Computed values

Task: estimate the MACE-MPA-0 (machine-learned potential) result for indium monoselenide (InSe) [Pnnm, #58] (Pnnm starting model) (remark: doubtful: it relaxed to a cell whose proportions differ from the given one's by over 8%).
Answer: E_f -0.5 eV atom⁻¹
Experimentally, InSe (R3m) has a formation enthalpy of -118 kJ/mol (at 298 K).

Task: estimate the PBE+D3(BJ) result for AlB3N4 [Imm2, #44] (under 2 GPa).
Answer: distance from B to its farthest first-shell neighbor 1.569 Å and relative volume variation -5.193 %

Q: What does PET-OMat-S (machine-learned potential) give for ordered Zr0.5Ti0.5Si [Pmmm, #47] (under 4 GPa)?
A: The atomic volume is 16 Å^3/atom.

Q: What does rev-vdW-DF2 give for SrGa2 [P6/mmm] (-4.5% uniaxial strain along [1-100])?
A: The atomic volume is 25 Å^3/atom.

Q: What does r²SCAN give for zinc tin nitride (ZnSnN2) [Cm, #8]?
A: The configurational energy (Pna21 ordering taken as zero) is 119.9 meV/atom.

Q: What does PBEsol give for SnHgSe2 [R-3m, #166]?
A: The density of states N(E) averaged over approximately E_F ± 0.2 eV is 0.391 states/eV per atom and the mean Fermi velocity ⟨v_F⟩ is 7.471 10⁵ m/s.

Q: What does PBE give for ScTaInC [P-6m2, #187] (ordered P-6m2 structure with 0% unlike-atom pairs)?
A: The E_f is -0.5 eV atom⁻¹.

Q: What does RPBE give for Mn2PdZn [P4/mmm] (remark: not the ground state)?
A: The computed energy gap is 0.0 eV.

Task: estimate the PBEsol result for RuCoPtAg [Pmmm, #47] (under 3 GPa).
Answer: a 3.723 Å, b-axis lattice constant 3.813 Å, length of lattice vector c 3.897 Å, mass per unit volume 13.90 g/cm³, average distance from each atom to its closest neighbor 2.665 Å and distance from ruthenium to the closest atom in its first coordination shell 2.665 Å

Task: estimate the r2SCAN+D3(BJ) result for zirconium tetrachloride (ZrCl4) [P2/c, #13] (under 2 GPa).
Answer: CBM effective mass 2.26 m_0

Q: What does LDA give for Fe3Co4Ni2Ga3 [P-3m1, #164]?
A: The density of states N(E) averaged over approximately E_F ± 0.4 eV is 0.885 states/eV per atom, the spin polarization ratio near the Fermi energy is -45.90 % and the max. atomic spin moment m_s is 2.664 μB.

Q: What does SCAN give for CoIr2Si6 [I4/mmm, #139]?
A: The density of states N(E) averaged over approximately E_F ± 0.2 eV is 0.351 states/eV per atom.